Pb2VO4 (space group I4/mmm) was studied in GGA-PBEsol, where its calculated energy gap equals 0.0 eV.
Within mTASK, Pd3Ge (space group Pm-3m) (on the lattice of Pd3Sn) is found to have a calculated energy gap of 0.0 eV.
SnTiSr₂O₆ (space group C2/m) was studied in GGA-PBEsol, where its calculated energy gap equals 3.0 eV.
Within HISS, downeyite (selenium(IV) oxide) ([110]–[001] shear strain: +2.25%) is found to have a calculated energy gap of 5.9 eV.
Ag₃PtLa₂ (space group Pmm2) was studied in HISS, where its calculated energy gap equals 0.0 eV.
Within optB88-vdW, Ca6HfS8 (space group Fm-3m) is found to have a calculated energy gap of 2.3 eV.
ZnCo₂ZrHf (space group Imm2) (+1.5% [010] uniaxial strain) was studied in DFT-LDA, where its calculated energy gap equals 0.0 eV.
HgBiOTe (space group C2) was studied in GGA-PBEsol, where its calculated energy gap equals 0.0 eV.
Within HSE06 hybrid DFT, rutile stannic oxide (+0.8% [110] uniaxial strain) is found to have a calculated energy gap of 2.9 eV. When unstrained SnO2 (rutile, P42/mnm) is measured, the band gap is 3.5 eV.
AlB₂PAs₂ (space group Imm2) (at 10 gigapascals) was studied in optB88-vdW, where its calculated energy gap equals 0.7 eV.
SnPb₆Se₇ (space group I4/mmm) was studied in GGA-PBEsol, where its calculated energy gap equals 0.0 eV.
RbCsGeBr₄ (space group I4mm) (under biaxial strain of -2% in the (110) plane) was studied in GW (G0W0@r²SCAN), where its calculated energy gap equals 2.1 eV.
Within DD-PBE0, Al₅PSb₄ (space group I-4) (+2.4% biaxial (001) strain at constant perpendicular cell length) is found to have a calculated energy gap of 1.6 eV.
NiCoMn₂Y₂Ge₄ (space group C222) was studied in HSE06 hybrid DFT (remark: doubtful: the cell isn't fully relaxed), where its calculated energy gap equals 0.0 eV.
K₂TeBr₄I₂ (space group I4/m) (under biaxial strain of -3% in the (001) plane) was studied in TPSSh, where its calculated energy gap equals 2.4 eV.
Within HISS, In₂GaZnAu₄Sr₂ (space group C222) is found to have a calculated energy gap of 0.0 eV.
Within HSE06 hybrid DFT, pseudobrookite-type aluminium titanate (under biaxial strain of -0.75% in the (100) plane) is found to have a calculated energy gap of 4.7 eV.
Within GGA-PBEsol, SnCaKRbO₄ (space group P2/m) (under biaxial strain of +1.5% in the (001) plane) is found to have a calculated energy gap of 2.0 eV.
Within HSE06 hybrid DFT, PdNiNb₂Ta₂ (space group P4mm) is found to have a calculated energy gap of 0.0 eV.
PtTe (space group R-3m) (under biaxial strain of -1.6% in the (0001) plane) was studied in HSE06+D3(BJ), where its calculated energy gap equals 0.0 eV. As measured, unstrained PtTe (R-3m) has a band gap of 0 eV (a metal, no gap).
Zn₂Pt₃PdSc₄ (space group Cm) was studied in HISS, where its calculated energy gap equals 0.0 eV.
Within HSE06 hybrid DFT, PtCu3 (space group P63/mmc) is found to have a calculated energy gap of 0.0 eV. Experiment gives PtCu3 (disordered fcc (A1), Fm-3m) a band gap of 0 eV (metallic, no gap).
Au₂Rb₂Cs₂AsP (space group Pm) was studied in DFT-LDA, where its calculated energy gap equals 0.9 eV.
Pt₂P₃N (space group P2₁) (-3% [010] uniaxial strain) was studied in r2SCAN meta-GGA, where its calculated energy gap equals 0.4 eV.